formula	symmetry	case	functional	remark	result	measured
4Hb-TaSe₂	P6₃/mmc, hexagonal	-1.2% biaxial strain in the (0001) plane	PBE+D3(BJ)	-	strain normal to the (0001) plane 0.495 %	-
AlWCo4	F-43m	-	WC	-	density of states within about 0.2 eV of the Fermi level 1.427 states/eV per atom; largest spin moment on one atom 0.000 μB	-
ZnSn₂Pb₃Te₆	P4mm, tetragonal	-	DFT (PBEsol)	-	formation energy -0.27 eV per atom	-
GaAlP2	R3m	on the lattice of GaAlAs2	DFT (PBEsol)	-	elastic Debye temperature 453.2 K	-
MoW₃Te₈	P6̄m2, hexagonal	-	rVV10	-	shear modulus (Hill average) 28.30 GPa; Young's modulus (Hill average) 68.93 GPa; elastic constant C11 119.3 GPa; elastic constant C12 27.55 GPa; elastic constant C13 14.24 GPa	-
AgScO₃	P6₃cm, hexagonal	-	MACE-MPA-0 (machine-learned potential)	-	volume 12.7 Å³ per atom	-
beta-Li2TiO3	C2/c	-	SevenNet-l3i5 (machine-learned potential)	-	volume 9.1 Å³ per atom	volume 8.86 Å³/atom (diffraction)
beta-FeB	-	-2% biaxial strain in the (001) plane	DFT (PBE)	-	net magnetic moment 0.57 μB per atom	unstrained FeB (beta-FeB type, Pnma): saturation moment per atom 0.55 μB (4 K, magnetometry)
La5Bi3	P63/mcm	-	DFT (PBE)	doubtful	density of states within about 0.4 eV of the Fermi level 1.081 states/eV per atom	-
Ge₆SSe₃Te₂	C2/m, monoclinic	-	DFT-LDA	-	formation energy -0.15 eV per atom	-
YNb	Pm-3m	-	LAK	-	density of states within about 0.2 eV of the Fermi level 2.199 states/eV per atom; mean Fermi velocity 3.302 10⁵ m/s; energy relative to the Cm structure 366.0 meV/atom	-
Ti₃ZrN₄	C2/m, monoclinic	-	PET-OMat-S (machine-learned potential)	-	volume 10.3 Å³ per atom	-
zinc-blende GaAs	F-43m	+1.5% biaxial strain in the (001) plane	GFN1-xTB (tight binding)	-	volume 24.4 Å³ per atom	unstrained GaAs (F-43m): volume 22.59 Å³/atom (diffraction)
NbAu	P4/nmm	-	DFT (PBE)	-	density of states within about 0.2 eV of the Fermi level 0.660 states/eV per atom	-
CdMgSe₂	P3m1, trigonal	on the lattice of MgZnSe2	vdW-DF2	-	shear modulus (Hill average) 12.30 GPa; Young's modulus (Hill average) 34.58 GPa; elastic constant C11 79.40 GPa; elastic constant C12 55.99 GPa; elastic constant C13 47.23 GPa	-
PdNiSi₂	P2₁, monoclinic	-	optB86b-vdW	doubtful: it includes the strain energy of another functional's geometry	formation energy -0.32 eV per atom	-